Compound & Symmetry & System & Theory & Remark & Result & experimental value \\
\hline
cubic boron nitride & F$\bar{4}$3m, cubic & under uniaxial strain of +2.4% in the [001] direction, other dimensions fixed & r²SCAN & - & mean distance to the nearest neighbour 1.577 Å; shortest distance from B to its first shell of neighbours 1.577 Å; longest distance from B to its first shell of neighbours 1.577 Å & - \\
orthorhombic AlAs$_3$BGa & Imm2, orthorhombic & - & AFQMC & - & cohesive energy 3.787 eV/atom & - \\
rhombohedral potassium hexafluoroarsenate & R$\bar{3}$, rhombohedral & - & MS-B86bl & - & volume 16.8 Å³/atom & volume = 14.17 Å³/atom (291 K, diffraction) \\
rhombohedral Al$_2$AsIn$_3$Sb$_4$ & R3m, rhombohedral & - & r²SCAN & without LO-TO splitting & highest zone-center phonon 351 cm-1 & - \\